DFT results

We ran r2SCAN meta-GGA on TaCoNi2(011) surface [Amm2, orthorhombic] and found that its surface energy is 2.58 J/m^2. We ran r2SCAN+rVV10 on the (10-12) surface of SrGa2 [P6/mmm] and found that its surface energy is 1.14 J/m^2. We ran r2SCAN+rVV10 on K4SiSe4 [P42/nmc, tetragonal] and found that its ΔEf is -1.25 eV per atom. When beta-Gd2Mo3O12(201) surface [P-421m, tetragonal] is calculated with r2SCAN meta-GGA, the energy of adsorption of H2O at a metal or metalloid ion site is -1.36 eV, the energy of adsorption of NH3 at a metal or metalloid ion site is -1.44 eV and the adsorption energy difference (H2O minus NH3) at a metal or metalloid cation site is 0.08 eV. We ran r2SCAN meta-GGA on Na2InAlS4(100) surface [I-4, tetragonal] and found that its non-dissociative CH4 adsorption energy with the r2SCAN functional is -0.19 eV. When Ta2VO6 [P42/mnm, tetragonal] is calculated with r2SCAN+U, the volume per atom is 11.6 A^3/atom. When it is measured, the volume is 11.05 Å³/atom (diffraction). When Ca15Bi32MgO64 [C2/m, monoclinic] is calculated with r2SCAN+rVV10, the density is 7.38 g/cm^3, the signed distance to the hull of all other phases (positive above) is 28 meV per atom and the cohesive energy of the solid is 4.56 eV per atom. We ran r2SCAN meta-GGA on the point defect Va_O^{0} in ilmenite NiTiO3 and found that its M_tot(with vacancy) − M_tot(pristine) is 0.00 μ_B. We ran r2SCAN meta-GGA on ZrZn2Ga [P4/mmm, tetragonal] and found that its lowest antisite pair formation energy is 0.11 eV. We ran r2SCAN meta-GGA on Hf3TiN(11-1) surface [C2/m, monoclinic] and found that its electron work function is 4.29 eV. When Bi10Mo3O24 [C2, monoclinic] is calculated with r2SCAN meta-GGA, the r2SCAN-calculated ε_inf is 5.14. We ran r2SCAN+rVV10 on Cd4BeSe5 [I-4, tetragonal] and found that its magnetic moment is 0.00 Bohr magnetons per atom. When C3H4O2N2 [C2/c] is calculated with r2SCAN meta-GGA, the r2SCAN-calculated ε_inf is 2.65. We ran r2SCAN meta-GGA on MgAl(HPO4)(PO4)·2H2O [P21] and found that its ΔEf is -2.12 eV per atom. We ran r2SCAN meta-GGA on TlBO3(10-14) surface [R-3c, rhombohedral] and found that its electron affinity (semilocal DFT) is 5.95 eV and its ionization potential (semilocal DFT) is 7.20 eV. When Y3MgAl2 [P-3m1] is calculated with r2SCAN meta-GGA, the volume per atom is 24.4 A^3/atom. When Mn2V3O8 [P63mc] is calculated with r2SCAN meta-GGA, the volume per atom is 10.6 A^3/atom. We ran r2SCAN+rVV10 on SrGa4O7(001) surface [C2/c, monoclinic] and found that its surface energy is 1.28 J/m^2. When Al2GeSe [I-42d] (start: r²SCAN) is calculated with GW (G₀W₀@r2SCAN), the calculated Eg is 2.11 eV. When La2ZnO4 [Pnma, orthorhombic] is calculated with r2SCAN, without spin-orbit coupling, over all directions, the electron effective mass m* is 0.63 m₀. We ran the study of a defect (r2SCAN, against HSE06's band edges) on interstitial Co in CaSi2O5 [P-1] and found that its defect formation energy at mid-gap under the most favorable growth conditions is 3.64 eV and its interstitial E_f at EF = Eg/2 (elemental chemical potential) is 3.64 eV. When Nd2RhGe3 [Pmm2, orthorhombic] is calculated with r2SCAN meta-GGA, the modulus of rigidity is 40 GPa and the elastic modulus (E) is 105 GPa. We ran r2SCAN+rVV10 on ThHS [I4/mmm, tetragonal] and found that its modulus of rigidity is 40 GPa and its elastic modulus (E) is 106 GPa. We ran r2SCAN meta-GGA on GdNiSi2(100) surface [Cmcm, orthorhombic] and found that its electron work function is 4.20 eV. When Rb2CO3 [P21/c, monoclinic] is calculated with r2SCAN meta-GGA, the incompressibility is 23 GPa. When dolomite-type SrSn(BO3)2 is calculated with HSE06 hybrid DFT, the minimum vertical separation between the two lowest conduction bands near the CBM (HSE06, up to 5 eV) is 2.60 eV. We ran the study of a defect (r2SCAN, against HSE06's band edges, with one trapped carrier's self-interaction removed) on Ga on Zr's site in Zr3TiO8 [I-42m] and found that its defect formation energy at mid-gap under the most favorable growth conditions is 0.15 eV. We ran r2SCAN+U on 12R-Rb2LiFeF6(01-18) surface and found that its surface energy is 0.45 J/m^2. We ran DD-RSH-CAM with spin-orbit coupling on HfGeO4 [I41/amd, tetragonal] and found that its calculated Eg^dir − Eg (DD-RSH-CAM) is 0.00 eV. We ran r2SCAN meta-GGA on RbIn7 [R-3m, rhombohedral] and found that its mean E_vac for a set of vacancies is 0.22 eV. When Sc4GaS6 [Cmcm, orthorhombic] is calculated with r2SCAN+rVV10, the magnetic moment is 0.00 Bohr magnetons per atom. We ran r2SCAN+U on Ba2V3O9 [P21, monoclinic] and found that its incompressibility is 54 GPa.